DFT results

manganese boride (Mn3B) (Cmcm), (001) surface plane / r2SCAN meta-GGA / surface energy σ 2.5 J/m^2
Co3FeNb2O9 (P-3) / HSE06 hybrid DFT / calculated Eg^dir 2.12 eV / calculated fundamental gap including spin–orbit effects 1.78 eV
potassium nickel gallium germanide (KNiGa4Ge2) (P4/mmm), (102) surface plane, ISPIN = 1 / r2SCAN meta-GGA (remark: perhaps lowered by a distortion) / surface energy σ 0.5 J/m^2
GeVO4 (Cmmm) / r2SCAN meta-GGA / magnetic moment 0.0 μ_B/atom
Ti-Fe compound TiFe (Pm-3m) / r2SCAN meta-GGA / formation enthalpy -0.2 eV per atom; vs experiment: formation enthalpy -45 kJ/mol (298 K, solution calorimetry in liquid Al)
Sc-Mg compound ScMg5 (Cmmm), interstitial H / r2SCAN meta-GGA / change in total cell magnetisation on addition of one hydrogen atom 0.00 Bohr magnetons
hafnium tin carbide (Hf3Sn2C2) (R-3m) / r2SCAN meta-GGA / formation enthalpy -0.7 eV per atom
BaMn3(P2O7)2 (P21/c) / r²SCAN+U (remark: the magnetic order is undecided) / magnetic moment 0.2 μ_B/atom
Hf2N2Te (P63/mmc) / r2SCAN meta-GGA / density 9.99 g cm⁻³ / formation energy with respect to competing phases 331 meV atom⁻¹ / cohesive energy per atom 6.23 eV per atom / DOS(EF) 0.20 per eV per atom
Al2SbAs (P-4m2), Zr on Al's site / the study of a defect (r²SCAN+rVV10, against HSE06's band edges) / defect formation energy (DFE) with EF at the center of the band gap, under defect-favoring growth conditions 2.23 eV
MgZnO2 (R-3m) / r²SCAN+rVV10 / shear modulus of elasticity 96 GPa / Young's modulus 244 GPa
lithium tantalum boride (LiTaB3) (R-3m) / r2SCAN meta-GGA / magnetic moment 0.0 μ_B/atom
Mg-Au compound MgAu2 (I4/mmm), (103) surface plane / r2SCAN meta-GGA / surface energy σ 1.0 J/m^2
chalcopyrite CuAlS2 (I-42d) / a fit to the RPA's screening (on r²SCAN's bands) / screening parameter μ 1.29 Å⁻¹
TiBe2C2 (P-3m1) / r2SCAN meta-GGA / shear modulus of elasticity 232 GPa / Young's modulus 522 GPa
Nb3Mo2Ge3C (P63/mcm), (0001) surface plane / r2SCAN meta-GGA / surface energy σ 2.0 J/m^2
magnesium manganese vanadium oxide (Mg3Mn3V4O16) (R32) / r²SCAN+U / density 3.89 g cm⁻³ / formation energy with respect to competing phases 12 meV atom⁻¹
LuCuZnSe3 (R3m) / r2SCAN meta-GGA / magnetic moment 0.0 μ_B/atom
KLiBa2Ge4Te (P-42m) / DD-r²SCANH with spin-orbit coupling / lowest direct band-to-band transition energy minus band gap in DD-r2SCANH 0.18 eV
NaNb4C3S2 (P-3m1) / r2SCAN meta-GGA / bulk elastic modulus 167 GPa
cesium tungsten oxide (CsW2O6) (Fd-3m) / r2SCAN meta-GGA / formation enthalpy -2.3 eV per atom
YSe2 (Immm) / r2SCAN meta-GGA / formation enthalpy -1.8 eV per atom
hcp copper, (0001) surface plane / r2SCAN meta-GGA / workfunction 4.9 eV; vs experiment: Cu (phase not stated): work function 4.48 eV (approximate, surface state affects value, photoelectric threshold)
Cs13LiMgGe16 (P21/c), (11-1) surface / r2SCAN meta-GGA (remark: may be polar) / surface energy σ 0.3 J/m^2